Measurements on unstrained In (I4/mmm) find a volume of 26.14 Å³/atom (diffraction). Calculations on In (I4/mmm) (-1.2% uniaxial strain along [100]) with r2SCAN yield a volume of 26.3 Å^3/atom.
Calculations on rock salt calcium sulfide with PBEsol yield a Hill-averaged shear modulus GH of 41.92 GPa, a modulus of elasticity (Hill average) of 102.5 GPa, an elastic stiffness constant C11 of 138.9 GPa, an elastic stiffness constant C12 of 23.02 GPa and an elastic stiffness constant C44 of 33.67 GPa.
Measurements on ScAuGe (P63mc) find a = 4.308 Å (Guinier powder X-ray diffraction). Calculations on ScAuGe (No. 186) with PBEsol yield a theoretical density of 9.567 g cm⁻³, an average nearest-neighbor distance of 2.659 Å, a unit-cell edge length a of 4.310 Å, a lattice parameter c of 6.787 Å and a mean bond length between the Sc site and its 14 nearest neighbours of 3.077 Å.
With rev-vdW-DF2, we obtain for LiIrIn2 (No. 225) a D(E) averaged from about 0.2 eV below to about 0.2 eV above EF of 0.382 states/eV per atom, a mean carrier speed at the Fermi energy of 8.716 10⁵ m/s, a Hill-averaged shear modulus GH of 36.94 GPa, a modulus of elasticity (Hill average) of 99.20 GPa, an elastic stiffness constant C11 of 125.2 GPa and an elastic stiffness constant C12 of 95.29 GPa.
When CaO (Fm-3m) at ambient pressure is measured, the band gap is 7.03 eV. With PBE0@PBE, we obtain for B1 calcium oxide (16 GPa) a calculated band gap of 6.31 eV.
Calculations on zinc-blende AlP (F-43m) with LDA yield a hole effective mass mh* harmonically averaged over directions of 0.347 m0.
Calculations on NaLi2As (Fm-3m) with PBEsol yield a formation enthalpy of -0.60 eV atom⁻¹.
Calculations on CuNi2Si (No. 225) with PBEsol (remark: without LO-TO splitting) yield a highest Γ-point phonon frequency of 303 cm-1.
Measurements on PtS (P42/mmc) find an optical gap of 0.8 eV (tetragonal, B17, polycrystal). Calculations on cooperite (platinum(II) sulfide) with HSE06@PBE yield a calculated band gap of 1.54 eV.
With PW91, we obtain for rock salt scandium arsenide (under biaxial strain of -1% in the (001) plane) a D(E) averaged from about 0.2 eV below to about 0.2 eV above EF of 0.134 states/eV per atom.
Experimentally, Si0.5Ge0.5 (alloy, amorphous) has an optical gap of 1.43 eV (film, hydrogenated a-Si,Ge:H, about 50 at.% Ge, magnetron sputtered, Tauc plot). With LDA, we obtain for zinc blende SiGe (under biaxial strain of -2.4% in the (001) plane) a calculated band gap of 0.27 eV.
With PBEsol, we obtain for YTe (yttrium monotelluride) (No. 187) (remark: without LO-TO splitting) a highest Γ-point phonon frequency of 184 cm-1.
Calculations on GeSi3 (No. 160) with PBEsol yield a transverse acoustic velocity vT in polycrystalline form of 4.351 km s⁻¹ and a Debye temperature ΘD from the average sound velocity of 522.5 K.
With PBEsol, we obtain for MgHg2Te3 (No. 119) a formation enthalpy of -0.36 eV atom⁻¹.
Calculations on AgAl (No. 164) with SCAN (remark: doubtful) yield a D(E) averaged from about 0.2 eV below to about 0.2 eV above EF of 0.248 states/eV per atom.
In experiments on GeO2 (P42/mnm), the C33 is 599.4 GPa (single crystal, ultrasonics), the C44 is 161.5 GPa (rutile structure, 298 K), the Poisson's ratio is 0.26 (tetragonal), the longitudinal speed of sound is 8.56 km/s (rutile, 293 K, Hill average of single-crystal elastic constants, ultrasonic pulse), the transverse speed of sound is 4.9 km/s (rutile, 298 K) and the Debye temperature is 773.3 K (rutile, 293 K, from elastic constants, Hill average of single-crystal elastic constants, ultrasonic pulse). Calculations on rutile GeO2 (P42/mnm) with PBEsol yield an elastic stiffness constant C33 of 533.3 GPa, an elastic stiffness constant C44 of 142.2 GPa, a Poisson's ratio (Hill) of 0.258, a longitudinal sound velocity vl (polycrystalline) of 8.152 km s⁻¹, a transverse acoustic velocity vT in polycrystalline form of 4.659 km s⁻¹ and a Debye temperature ΘD from the average sound velocity of 729.6 K.